With HSE06, we obtain for ZnSc2O4 (Fd-3m) a theoretical band gap of 4.88 eV.
Calculations on MgCrO4 (Cmcm) with HSE06 yield a theoretical band gap of 3.79 eV.
Calculations on CaNb2O6 (P-3) with HSE06 yield a theoretical band gap of 5.49 eV.
Calculations on ZnBeSe2 (Cm) with HSE06 yield a theoretical band gap of 3.41 eV.
As measured, BiNbO4 (Pnna) has an optical gap of 3.08 eV (at an unstated temperature, by diffuse reflectance, on a polycrystal). With DD-r²SCANH with spin-orbit coupling, we obtain for BiNbO4 (C2/c) a theoretical band gap of 3.78 eV.
With HSE06, we obtain for Ag5(PO4)Te (P4/nmm) a theoretical band gap of 1.47 eV.
Experimentally, Ti3GeC2 (P63/mmc) has a band gap of 0 eV (MAX phase, a metal, no gap). Calculations on Ti3GeC2 (P63/mmc) with r²SCAN yield a theoretical band gap of 0.00 eV.
Calculations on Sr2YSbO6 (Fm-3m) with HSE06 yield a theoretical band gap of 5.50 eV.